Calculated properties

We ran PBE on SnMoS3Se (space group P3m1) and found that its electronic density of states near the Fermi level (within about 0.2 eV) is 0.292 states/eV per atom. We ran optB88-vdW on TiMoGe2 (space group P-6m2) (under biaxial strain of +2.4% in the (0001) plane) and found that its computed energy gap is 0.0 eV. We ran rev-vdW-DF2 on Si4C3Ge (space group P3m1) and found that its volume is 13 A^3/atom. When YNbO4 (space group P-4m2) is calculated with PBE0@PBE, the computed direct band gap is 4.800 eV. When YNbO4 (C2/c) is measured, the band gap is 4.4 eV (transmittance).